DFT results

Crystal	Space group	Theory	Remark	Theoretical electronic band gap [eV]	measured
Cd₂Li₃SiAs	P4̄m2	r2SCAN meta-GGA	-	0.20	-
Zn₈BeAs₆	Pmma	HSE06 hybrid DFT	-	0.59	-
ordered Sn₀.₂₅Ge₀.₇₅Se	R3	B3LYP	-	2.12	-
BeIBr	Pna2₁	HSE06+D3	-	5.41	-
In₂AgLiTe₄	I4̄	HSE06 hybrid DFT	-	1.63	-
PbBaGe	Pnma	HSE06 hybrid DFT	-	0.42	-
ordered AgIn₀.₅Ga₀.₅Te₂	I4̄2m	HSE06+D3	-	0.76	AgIn0.5Ga0.5Te2 (alloy, I-42d): band gap = 1.16 eV (film, 295 K, optical absorption edge)
TiMgN₂	Fd3̄m	HSE06 hybrid DFT	-	0.99	-
Rb₇Na₃Er₄IO₃F₂₁	R3	HSE06 hybrid DFT	4f levels left out	6.53	-
SnCo₂Zr₂Te	I4̄2d	HSE06 hybrid DFT	-	1.45	-
CaPbS2	I41/amd	r2SCAN meta-GGA	-	1.82	-
Pd₃NiO₈	P3̄m1	HSE06 hybrid DFT	-	2.54	-
bcc SF6	Im-3m	HSE06 hybrid DFT	-	9.08	-
alpha-alane (AlH₃)	-	GW (G0W0 from r2SCAN)	-	4.87	optical gap = 3.72 eV (powder, UV-vis diffuse reflectance absorption edge)
ZnSe2O5	Pbcn	HSE06 hybrid DFT	-	4.41	-
Cr₂U₂C₃	C2/m	DFT (PBEsol)	-	0.00	-